| formula | symmetry | method | cell volume per atom [A^3/atom] | lab value |
|---|---|---|---|---|
| In2GaP2Sb | Cm | r2SCAN | 26.5 | - |
| CaAg2GeS4 | I222 | r2SCAN | 21.9 | - |
| SnGe2SiS8 | P-4 | r2SCAN | 24.7 | - |
| Ba2SrCaSeS3 | Pm | HSE06 | 29.8 | - |
| Ca4Nb4Sn3Ge | Amm2 | PBEsol | 23.3 | - |
| Sr3Au2Zn2As4 | C2/m | PET-MAD-S 1.6+D3(BJ) (machine-learned potential) | 23.4 | - |
| rock-salt magnesium sulfide | - | AM05 | 17.8 | volume 17.61 Å³/atom (diffraction) |
| RuPt5 | P4/mmm | r²SCAN+D3(BJ) | 14.8 | - |